Computed values

crystal & space group & case & lab value & theory & remark & result \\
\hline
Sn2ScTaO6 & P4/mmm & - & - & GGA-PBE & - & volume 13.5 Å³ per atom \\
Fe3RhN & Pm-3m & under biaxial strain of +0.8% in the (111) plane & - & MACE-MPA-0 (machine-learned potential) & - & volume 11.6 Å³ per atom \\
GaNbC2 & P63mc & - & - & GGA-PBEsol & - & density 5.906 g/cm³; mean distance to the nearest neighbour 2.023 Å; lattice constant a 3.437 Å; lattice constant c 10.26 Å; mean distance from the Nb site to its 4 nearest neighbours 2.042 Å \\
HfCl4 & P2/c & - & volume = 27.35 Å³/atom (diffraction) & r²SCAN+D3(BJ) & doubtful & volume 26.8 Å³ per atom \\
ZrSnS2Se2 & P-3m1 & - & - & MACE-MPA-0 (machine-learned potential) & doubtful: it includes the strain energy of another functional's geometry & formation energy -0.90 eV per atom \\
SnSi4C5 & R3m & 12 GPa & - & GFN1-xTB (tight binding) & - & lowest optical phonon at the zone centre (negative if imaginary) 84.97 cm⁻¹ \\
Cu3Au-type TiPt3 & - & under biaxial strain of -1.2% in the (001) plane & - & MEAM (force field) & - & energy relative to the unstrained cell 3.911 meV/atom; mean in-plane stress, positive in tension -3.504 GPa \\
PdPtGaAl & P4mm & on the lattice of PdNiGaAl & - & LAK & - & calculated band gap 0.00 eV \\
Ge3N4 & I-43d & - & Ge3N4 (phase not stated): formation enthalpy = -65.3 kJ/mol (298 K) & LDA & doubtful & formation energy -0.29 eV per atom \\
Cd2B2O5 & P-1 & - & - & mBJ & - & calculated band gap 4.71 eV \\
Ga5AlP2As4 & R3 & - & - & GGA-PBEsol & - & volume 21.8 Å³ per atom \\
Sn2OF2 & C2/m & +1.6% (100) biaxial strain, out-of-plane dimension fixed & - & rev-vdW-DF2 & - & calculated band gap 2.55 eV \\